Calculations on TaMo₃Se₇Te (No. 156) with r2SCAN+D3(BJ) (remark: without LO-TO splitting) yield a maximum zone-center phonon frequency (no LO-TO splitting) of 346 cm-1.
Calculations on TiMo₇ (No. 123) (biaxial ε∥ = -3%, (001) plane) with DFT-r2SCAN yield a lowest Γ-point phonon frequency excluding acoustic modes (imaginary reported as negative) of 158.1 cm-1.
With SCAN, we obtain for Sr₂TiRuO₆ (No. 225) a DOS within ~0.4 eV of EF of 0.208 states/eV per atom, a spin polarisation in the vicinity of the Fermi level of -98.01 % and a largest local magnetic moment (spin contribution) of 1.416 μ_B.
With DFT-HSE06, we obtain for LaIr₂B₂N (No. 139) ([001] axis strained uniaxially by -0.8%) a DOS within ~0.2 eV of EF of 0.095 states/eV per atom, an energy relative to the unstrained structure of 0.651 meV atom⁻¹ and a σ_uniaxial (tensile > 0) of -1.875 GPa.
With SevenNet-l3i5 (machine-learned potential), we obtain for Ta2MoPt (Fm-3m) a cell volume per atom of 16.7 A^3/atom.
With DFT-HSE06, we obtain for Ag₂ZnTiTe₄ (No. 82) a ΔEf of -0.45 eV atom⁻¹.
With PET-OMat-S (machine-learned potential), we obtain for AgTi₄ (No. 139) an elastic constant C44 of 63.49 GPa, a Poisson's ratio (Hill) of 0.317, a longitudinal sound speed in the polycrystalline material of 5.146 km s⁻¹, a transverse acoustic velocity vT in polycrystalline form of 2.666 km s⁻¹ and a θD^el of 343.7 K.
With DFT-r2SCAN, we obtain for LaAuZn₂Ga (No. 119) a theoretical energy gap of 0.00 eV.
With HISS, we obtain for SmLa2O4Br (P4/mmm) a theoretical energy gap of 0.00 eV.
Calculations on KZrF₅ (No. 71) with r2SCAN+SOC yield a cell volume per atom of 20.2 A^3/atom. When KZrF5 (P-1) is measured, the volume is 13.64 Å³/atom (293 K, diffraction).
Calculations on NiLa₃O (No. 221) with SevenNet-l3i5 (machine-learned potential) (remark: without LO-TO splitting) yield a maximum zone-center phonon frequency (no LO-TO splitting) of 266 cm-1.
With DFT-PBEsol, we obtain for A15 Ta₃Ge (No. 223) (remark: without LO-TO splitting) a maximum zone-center phonon frequency (no LO-TO splitting) of 188 cm-1.
Calculations on InTaO₄ (No. 65) with DFT-HSE06 yield a theoretical energy gap of 4.14 eV.
With DFT-PBEsol, we obtain for Nb₂Ru (No. 140) (remark: without LO-TO splitting) a maximum zone-center phonon frequency (no LO-TO splitting) of 270 cm-1.
With DFT-r2SCAN, we obtain for ordered Si₀.₁₂₅Ge₀.₈₇₅O₂ (No. 1) an average ε∞ of 2.949 and a mean long-wavelength refractive index of 1.717.
Calculations on ScRhCu₂ (No. 139) with r2SCAN-L yield a ΔEf of -0.45 eV atom⁻¹.
Calculations on NiAl2 (Immm) with DFT-r2SCAN yield a cell volume per atom of 14.3 A^3/atom.
With DFT-r2SCAN, we obtain for La2Cu2SbP (P-6m2) a ρλ product along [001] of 31.09 10⁻¹⁶ Ω m².
Calculations on Zr₂MoSi₆ (No. 21) with DFT-HSE06 (remark: doubtful: it includes the strain energy of another functional's geometry) yield a ΔEf of -0.52 eV atom⁻¹.
With PET-OMat-S (machine-learned potential), we obtain for Al₃BP₃Sb (No. 156) (under 2 GPa) a lowest Γ-point phonon frequency excluding acoustic modes (imaginary reported as negative) of 55.19 cm-1.
Calculations on Re₃N (No. 187) with HISS yield a lowest Γ-point phonon frequency excluding acoustic modes (imaginary reported as negative) of 140.9 cm-1.
With GW (G₀W₀@PBEsol), we obtain for NaCl-type ScSe (biaxial ε∥ = -2%, (001) plane) a theoretical energy gap of 0.00 eV.
Calculations on Pb₄CdS₄Se (No. 160) with DFT-r2SCAN yield a ΔEf of -0.68 eV atom⁻¹.
With DFT-PBEsol, we obtain for LaAgAs (No. 194) an elastic constant C33 of 88.71 GPa, an elastic constant C44 of 44.87 GPa, a Poisson's ratio (Hill) of 0.287, a longitudinal sound speed in the polycrystalline material of 4.234 km s⁻¹, a transverse acoustic velocity vT in polycrystalline form of 2.315 km s⁻¹ and a θD^el of 270.5 K.
Calculations on Zr₂CO (No. 51) (at the lattice parameters of Zr₂CN) with DFT-PBEsol yield a dimensionless electron–phonon coupling λel-ph of 0.346 and an electron mean free path at room temperature of 8.553 nm.
Calculations on In₃N₂ (No. 12) with HSE06+D3(BJ) yield a cell volume per atom of 14.6 A^3/atom.
Calculations on In₈Bi₇P (No. 216) with DFT-PBEsol yield a GH of 12.03 GPa, a Hill-averaged Young's modulus of 32.63 GPa, an elastic constant C11 of 49.14 GPa, an elastic constant C12 of 31.90 GPa, an elastic constant C44 of 15.05 GPa and a maximum zone-centre vibrational frequency of the computational cell of 248.0 cm-1.
With DFT-HSE06, we obtain for KNa₂TlBr₂Cl₂ (No. 10) a density of 3.600 g cm⁻³, a nearest-neighbor distance averaged over all atoms of 3.034 Å, a unit-cell parameter a of 7.563 Å, a lattice constant b of 4.351 Å, a length of lattice vector c of 7.715 Å and a cell angle beta (conventional cell) of 109.1 degrees.
Calculations on kesterite Cu₂CdGeSe₄ with DFT-r2SCAN yield a theoretical minimum vertical band gap of 0.158 eV. Experimentally, Cu2CdGeSe4 (I-42m) has a band gap of 1.29 eV (300 K).
With DFT-r2SCAN, we obtain for Sr2Hf3O8 (C2/m) (at 3 GPa) a longest Hf–neighbour distance in the first coordination sphere of 2.203 Å and a volume change of -2.435 %.
Calculations on Ge₃C (No. 44) with DFT-r2SCAN yield a compression modulus of 105 GPa.
With PET-MAD-S 1.6 (machine-learned potential), we obtain for Sc₂S (No. 194) a cell volume per atom of 20.7 A^3/atom.